Mg2GaAlIn2O8 [Pm, #6] | LDA (remark: doubtful: it includes the strain energy of another functional's geometry) | E_form: -2.42 eV atom⁻¹
SnHfS2Se2 [P2/m, #10] | PBE+D3(BJ) | E_form: -0.90 eV atom⁻¹
NiIrSi2 [Pmm2, #25] | LDA (remark: doubtful: it includes the strain energy of another functional's geometry) | E_form: -0.60 eV atom⁻¹
pyrite-type palladium diselenide | optB86b-vdW (remark: doubtful: it includes the strain energy of another functional's geometry) | E_form: -0.26 eV atom⁻¹
zincblende gallium antimonide [F-43m, #216] | PBE+D3(BJ) (remark: doubtful: it includes the strain energy of another functional's geometry) | E_form: -0.10 eV atom⁻¹ [measured: formation enthalpy = -41.9 kJ/mol]
MoTa3S8 [Cm, #8] | LDA (remark: doubtful: it includes the strain energy of another functional's geometry) | E_form: -1.20 eV atom⁻¹
NbTiC2 [R-3m, #166] | rSCAN (remark: doubtful: it includes the strain energy of another functional's geometry) | E_form: -0.90 eV atom⁻¹
IrCoNiSi6 [Imm2, #44] | r2SCAN+rVV10 (remark: doubtful: it includes the strain energy of another functional's geometry) | E_form: -0.47 eV atom⁻¹